Calculated properties

Q: What does DFT (PBE) give for CrHI (No. 194)?
A: The volume per atom is 23.5 Å3/atom.

Q: What does DFT (PBEsol) give for a sheet of MoS2?
A: The min. optical phonon freq. at Γ (imag. as negative) is 286.1 1/cm.

Q: What does DFT (PBEsol) give for Be (No. 136)?
A: The density of electronic states g(E) within roughly 0.2 eV on either side of the Fermi level is 0.090 states/eV per atom.

Q: What does DFT (PBEsol) give for Y₃Si₂F (No. 115)?
A: The formation energy from the elements is -1.15 eV atom⁻¹.

Q: What does PW91 give for Ni (No. 225)?
A: The volume per atom is 10.9 Å3/atom.
In experiments on it, the volume is 10.94 Å³/atom (293 K, diffraction).

Q: What does DFT (PBEsol) give for the Be-Ta compound Be₁₂Ta (No. 139) (+3% isotropic strain within the (100) plane)?
A: The volume per atom is 9.1 Å3/atom.

Task: estimate the DFT (PBEsol) result for the Fe-Co compound FeCo₇ (No. 123).
Answer: formation energy from the elements 0.02 eV atom⁻¹

Task: estimate the MACE-MPA-0 (machine-learned potential) result for TiTaMo2 (Fm-3m).
Answer: incompressibility 180 GPa

Q: What does MACE-MPA-0+D3(BJ) (machine-learned potential) give for TiSi₂O₆ (No. 5)?
A: The formation energy from the elements is -3.03 eV atom⁻¹.

Q: What does DFT (r2SCAN) give for niobium zirconium vanadium silicide (NbZrV₂Si₄) (No. 25) (at a pressure of 4 GPa)?
A: The longest Si bond length in the first coordination shell is 2.959 Å and the relative volume change is -2.479 %.

Q: What does DFT (PBE) give for manganese nickel phosphide (MnNiP) (No. 189) ((11-20) biaxial strain, ε∥ = +1.6%, ε⊥ = 0)?
A: The density of electronic states g(E) within roughly 0.2 eV on either side of the Fermi level is 0.631 states/eV per atom, the spin polarization near EF is -40.56 % and the largest atomic spin magnetic moment is 2.744 Bohr magnetons.

Task: estimate the DFT (PBE) result for potassium iron selenide (KFe₂Se₃) (No. 63) (remark: doubtful).
Answer: net magnetic moment μ 0.97 μ_B/atom

Task: estimate the DFT (PBE) result for Pd₆GeSi₂ (No. 174) ([0001] axis strained uniaxially by -1.5%).
Answer: average transverse strain 0.608 %

Task: estimate the WC result for AlBN₂ (No. 160) (+1% isotropic strain within the (0001) plane).
Answer: computed minimum vertical band gap 3.941 eV

Q: What does rSCAN give for a freestanding sheet of MoSeTe (uniaxial strain εyy = -0.75%, y in-plane and ⊥ shortest lattice vector)?
A: The average electron effective mass is 0.58 m₀.

Task: estimate the DFT (r2SCAN) result for CuNi3 (Pm-3m) (remark: doubtful).
Answer: net magnetic moment μ 0.43 μ_B/atom

Q: What does PBE+D3(BJ) give for 1T-NiTe₂?
A: The incompressibility is 70 GPa.
As measured, NiTe2 (P-3m1) has a bulk modulus of 53.3 GPa (synchrotron powder XRD at room temperature).

Q: What does DFT (PBEsol) give for ordered Ga₀.₈₇₅Al₀.₁₂₅P₀.₃₇₅As₀.₆₂₅ (No. 8) (+1.6% isotropic strain within the (001) plane)?
A: The lattice parameter along the a axis is 13.30 Å, the lattice parameter b is 4.009 Å, the lattice constant c is 13.53 Å, the D_calc is 4.606 g cm⁻³, the average distance from each atom to its closest neighbor is 2.408 Å and the distance from arsenic to the closest atom in its first coordination shell is 2.431 Å.

Q: What does revPBE+D3(BJ) give for ordered Mg₀.₅Zn₀.₅O (No. 166)?
A: The volume per atom is 9.6 Å3/atom.

Q: What does PBE+U give for chromium silver oxide (Cr₇AgO₁₂) (No. 204)?
A: The formation energy from the elements is -1.94 eV atom⁻¹.

Q: What does DFT (PBEsol) give for rhombohedral Sb (+0.75% isotropic strain within the (0001) plane)?
A: The min. optical phonon freq. at Γ (imag. as negative) is 82.60 1/cm.

Task: estimate the r2SCAN+SOC result for ordered Ba₀.₅Ca₀.₅TiO₃ (No. 225) (+1.5% isotropic strain within the (111) plane) (remark: doubtful: the result may have an error that comes from the set-up or the analysis).
Answer: average electron effective mass 0.63 m₀

Q: What does DFT (PBE) give for SnWO5 (Pmc21) (+1.6% biaxial strain in the (100) plane) (remark: doubtful)?
A: The hole effective mass (harmonic mean over directions) is 4.000 m₀.

Task: estimate the HSE03 result for CuNa₂ClBr₂ (No. 156).
Answer: computed band-gap energy 3.16 eV